Calculated properties

BeZnS2 [P3m1] | PBEsol | atomic volume: 16.7 Å³ per atom
CaF2-type NiSi2, -1.5% uniaxial strain along [001] | PBEsol | atomic volume: 13.0 Å³ per atom; vs expt.: unstrained NiSi2 (Fm-3m): volume 13.17 Å³/atom (diffraction)
Ir3Rh [Pm-3m] | PET-OMAD-S (machine-learned potential) | atomic volume: 13.9 Å³ per atom
ε-FeSi, at 3 GPa | PBEsol | atomic volume: 10.6 Å³ per atom
KF [Fm-3m], at 9 GPa | PBEsol | atomic volume: 15.7 Å³ per atom; vs expt.: KF (Fm-3m) at ambient pressure: volume 19.11 Å³/atom (diffraction)
In2PAs [R-3m] | vdW-DF | atomic volume: 24.5 Å³ per atom
TaNbC [P3m1] | r²SCAN | atomic volume: 14.0 Å³ per atom
NbAsP [Cm] | rev-vdW-DF2 | atomic volume: 17.3 Å³ per atom
bcc Ta, +1% biaxial strain in the (001) plane | PBE | atomic volume: 18.5 Å³ per atom; vs expt.: unstrained Ta (Im-3m): volume 18.01 Å³/atom (diffraction)
hexagonal WSi2 [P6_422] | PBEsol | atomic volume: 13.3 Å³ per atom; vs expt.: WSi2 (I4/mmm): volume 13.48 Å³/atom (diffraction)
Ti2NbCN2 [P3m1] | PBEsol | atomic volume: 9.9 Å³ per atom
hcp Re [P6_3/mmc] | PBE | atomic volume: 14.8 Å³ per atom; vs expt.: volume 14.71 Å³/atom (diffraction)
Pt [Fm-3m] | PBE | atomic volume: 15.6 Å³ per atom; vs expt.: volume 15.09 Å³/atom (diffraction)
HfVNb2N4 [P-6m2] | r²SCAN | atomic volume: 10.4 Å³ per atom
body-centered tetragonal In, at 1 GPa | LDA | atomic volume: 24.1 Å³ per atom; vs expt.: In (I4/mmm) at ambient pressure: volume 25.49 Å³/atom (diffraction)
zinc-blende ZnSe | Stillinger-Weber (force field) | atomic volume: 22.8 Å³ per atom; vs expt.: volume 22.76 Å³/atom (diffraction)